When trigonal BaMg2P2 (P-3m1, No. 164) is calculated with AM05, the calculated smallest direct gap is 1.770 eV.
We ran MS2 on PbSi3C2Ge2 (Cmm2) (remark: doubtful: it includes the strain energy of another functional's geometry) and found that its energy of formation is 0.49 eV/atom.
We ran DFT-PBEsol on rhombohedral Sc3GaN4 (R-3m, No. 166) (+2.25% strain along [11-20], no Poisson relaxation) (remark: doubtful: the gap is so narrow that the bands may be inverted) and found that its hole mass (harmonic mean over directions) is 0.565 m_e.
When monoclinic Ir2PtCuAl4 (Pm, No. 6) (+2% strain along [100], no Poisson relaxation) is calculated with DFT-PBE, the mean distance to the nearest neighbour is 2.593 Å, the shortest distance from Cu to its first shell of neighbours is 2.643 Å and the longest distance from Cu to its first shell of neighbours is 2.897 Å.
When AuLi5Cl6 (R3) is calculated with DFT (LDA) (remark: doubtful), the hole mass (harmonic mean over directions) is 3.485 m_e.
We ran DFT-PBE on Zr9Fe7Ga14 (Fm-3m) and found that its energy of formation is -0.41 eV/atom.
When β-indium monoselenide (P6_3/mmc, No. 194) is calculated with PBE+D3(BJ), the elastic constant C33 is 36.40 GPa and the elastic constant C44 is 8.28 GPa.
When trigonal Be2AsI (P3m1, No. 156) is calculated with DFT (LDA), the lowest optical phonon at the zone centre (negative if imaginary) is 52.25 cm⁻¹.
We ran PBE+D3 on rhombohedral InAl2GaO6 (R3, No. 146) (+1% isotropic strain within the (0001) plane) and found that its mean electron mass is 0.29 m_e.
We ran TPSS on Cs2CaV4O12 (P4/mmm) and found that its volume is 18.2 Å³/atom.
We ran DFT (LDA) on tetragonal LiCl (lithium chloride) (I4/mmm, No. 139) and found that its volume is 18.4 Å³/atom. When LiCl (Fm-3m) is measured, the volume is 17.00 Å³/atom (diffraction).
When orthorhombic WNbO4 (Cmmm, No. 65) is calculated with CHGNet 0.3.0 (machine-learned potential) (remark: doubtful: it relaxed to a cell whose proportions differ from the given one's by over 8%), the shear modulus (Hill average) is 38.88 GPa, the Young's modulus (Hill average) is 108.0 GPa, the Poisson's ratio (Hill average) is 0.389, the longitudinal speed of sound in a polycrystal is 5.338 km/s, the transverse speed of sound in a polycrystal is 2.277 km/s and the elastic Debye temperature is 329.5 K.
When Sn6Te5Se (Amm2) is calculated with LDA+SOC, the density of states within about 0.4 eV of the Fermi level is 0.141 states/eV per atom.
When Cr3SbO7 (R3m) is calculated with DFT-r2SCAN, the calculated gap between filled and empty bands at the mesh's k-points, which can be wider than the band gap (0 if under 0.1 eV) is 0.43 eV.
We ran DFT-PBEsol on wurtzite tin carbide (+1.5% biaxial strain in (0001), no Poisson relaxation) and found that its mean electron mass is 0.08 m_e.
When orthorhombic V2Ni2Pb (Pmc2_1, No. 26) is calculated with DFT-PBE, the largest spin moment on one atom is 1.190 μB.
When W2Mo2SSe7 (Pm) (+3% biaxial strain in the (001) plane) is calculated with DFT (LDA), the mean electron mass is 0.53 m_e.
When cubic PdS2 (palladium disulfide) (Pa-3, No. 205) (in the PdSe2 lattice) is calculated with DFT-PBE, the density of states within about 0.4 eV of the Fermi level is 0.629 states/eV per atom.
We ran revPBE+D3(BJ) on tetragonal Ga2Al3As5 (I-4m2, No. 119) and found that its hole mass (harmonic mean over directions) is 0.193 m_e.
We ran MACE-MPA-0 (machine-learned potential) on orthorhombic SrPbSn2O6 (Amm2, No. 38) (uniaxially strained by +3% along [010]) and found that its volume is 14.2 Å³/atom.
When orthorhombic SnSi2CGe2 (Imm2, No. 44) is calculated with PET-OMat-S (machine-learned potential), the volume is 19.7 Å³/atom.
We ran DFT-PBE on tetragonal Li2ZnCdP2 (P-4m2, No. 115) (uniaxially strained by +2% along [100]) and found that its calculated band gap is 0.87 eV.
We ran DFT (LDA) on tetragonal Si2CGe (I-42d, No. 122) (-1% isotropic strain within the (001) plane) (remark: without LO-TO splitting) and found that its top optical phonon is 722 cm-1.
We ran DFT-PBEsol on hexagonal Y2InGaO6 (P-6m2, No. 187) (+3% isotropic strain within the (0001) plane) and found that its lattice constant a is 3.698 Å, its lattice constant c is 11.40 Å, its density is 5.637 g/cm³, its mean distance to the nearest neighbour is 2.064 Å, its shortest distance from Y to its first shell of neighbours is 2.303 Å and its longest distance from Y to its first shell of neighbours is 2.324 Å.